formula; symmetry; functional; remark; result; experimental value
MgWN2; R3m; the RPA on formation and cohesion (on r2SCAN's orbitals); -; "random-phase-approximation (RPA) formation energy -0.95 eV per atom; cohesive energy in the random-phase approximation 5.78 eV per atom"; -
MgB2O4; C2/c; the RPA on formation and cohesion (on r2SCAN's orbitals); -; "random-phase-approximation (RPA) formation energy -2.79 eV per atom; cohesive energy in the random-phase approximation 5.99 eV per atom"; -
Cl1 F5; Cmc2_1; the RPA on formation and cohesion (on r2SCAN's orbitals); -; "random-phase-approximation (RPA) formation energy -0.39 eV per atom; cohesive energy in the random-phase approximation 1.19 eV per atom"; -
As2 Cs2 Si1; Ibam; the RPA on formation and cohesion (on r2SCAN's orbitals); from grey As; random-phase-approximation (RPA) formation energy -0.59 eV per atom; -
alpha-B2O3; P3_121; the RPA on formation and cohesion (on r2SCAN's orbitals); -; "random-phase-approximation (RPA) formation energy -2.58 eV per atom; cohesive energy in the random-phase approximation 6.29 eV per atom"; formation enthalpy = -2.6383 eV/atom (hexagonal, 298 K), cohesive energy = 6.4718 eV per atom (hexagonal, 0 K)
C2 N3 Ti8; C2/m; the RPA on formation and cohesion (on r2SCAN's orbitals); from hcp Ti; random-phase-approximation (RPA) formation energy -1.21 eV per atom; -
Ba2As; I4/mmm; the RPA on formation and cohesion (on r2SCAN's orbitals); -; "random-phase-approximation (RPA) formation energy -1.02 eV per atom; cohesive energy in the random-phase approximation 3.16 eV per atom"; -
In1 Ni5 Sc12; Immm; the RPA on formation and cohesion (on r2SCAN's orbitals); from fcc In; random-phase-approximation (RPA) formation energy -0.36 eV per atom; -
Al4 C7 Si4; R-3m; the RPA on formation and cohesion (on r2SCAN's orbitals); -; "random-phase-approximation (RPA) formation energy -0.25 eV per atom; cohesive energy in the random-phase approximation 5.61 eV per atom"; -
B49 C7 Tm3; P1; the RPA on formation and cohesion (on r2SCAN's orbitals); -; random-phase-approximation (RPA) formation energy -0.27 eV per atom; -
Ca2 S4 Sn1; P-4; the RPA on formation and cohesion (on r2SCAN's orbitals); from white Sn; random-phase-approximation (RPA) formation energy -1.57 eV per atom; -
F6 In1 V1; R-3; the RPA on formation and cohesion (on r2SCAN's orbitals); from fcc In; random-phase-approximation (RPA) formation energy -2.87 eV per atom; -
Au2 Ba1 O2; I4_1/amd; the RPA on formation and cohesion (on r2SCAN's orbitals); -; "random-phase-approximation (RPA) formation energy -1.24 eV per atom; cohesive energy in the random-phase approximation 3.90 eV per atom"; -
RuB4; P42/nmc; the RPA on formation and cohesion (on r2SCAN's orbitals); -; "random-phase-approximation (RPA) formation energy 0.01 eV per atom; cohesive energy in the random-phase approximation 5.78 eV per atom"; -
Al1 As1 O4; Cmmm; the RPA on formation and cohesion (on r2SCAN's orbitals); -; "random-phase-approximation (RPA) formation energy -2.29 eV per atom; cohesive energy in the random-phase approximation 4.94 eV per atom"; Al1 As1 O4 (P3121): formation enthalpy = -1431.1 kJ/mol, or -2.4721 eV/atom (298.15 K)
L12 LaSn3; -; the RPA on formation and cohesion (on r2SCAN's orbitals); from white Sn; random-phase-approximation (RPA) formation energy -0.60 eV per atom; formation enthalpy = -243 kJ/mol, or -0.629 eV per atom (give or take 0.021, by direct calorimetry)
P4 Y3 Zr1; R-3m; the RPA on formation and cohesion (on r2SCAN's orbitals); from hcp Zr; random-phase-approximation (RPA) formation energy -1.75 eV per atom; -
B3 C3 Li2 Na1; Pnma; the RPA on formation and cohesion (on r2SCAN's orbitals); -; "random-phase-approximation (RPA) formation energy -0.35 eV per atom; cohesive energy in the random-phase approximation 5.01 eV per atom"; -
B2 C2 Mg1; Cmce; the RPA on formation and cohesion (on r2SCAN's orbitals); -; "random-phase-approximation (RPA) formation energy -0.26 eV per atom; cohesive energy in the random-phase approximation 5.61 eV per atom"; -
C1 O4 Ti4; C2/m; the RPA on formation and cohesion (on r2SCAN's orbitals); from hcp Ti; random-phase-approximation (RPA) formation energy -2.55 eV per atom; -
Sc2Pt3Si2; Pbam; the RPA on formation and cohesion (on r2SCAN's orbitals); -; "random-phase-approximation (RPA) formation energy -1.20 eV per atom; cohesive energy in the random-phase approximation 5.99 eV per atom"; -
Ba2 Hf1 O4; I4/mmm; the RPA on formation and cohesion (on r2SCAN's orbitals); -; "random-phase-approximation (RPA) formation energy -3.45 eV per atom; cohesive energy in the random-phase approximation 6.27 eV per atom"; -
Cu4 La1 Mg1; F-43m; the RPA on formation and cohesion (on r2SCAN's orbitals); -; random-phase-approximation (RPA) formation energy -0.11 eV per atom; -
As1 Cu1 F6; R-3; the RPA on formation and cohesion (on r2SCAN's orbitals); from grey As; random-phase-approximation (RPA) formation energy -1.95 eV per atom; -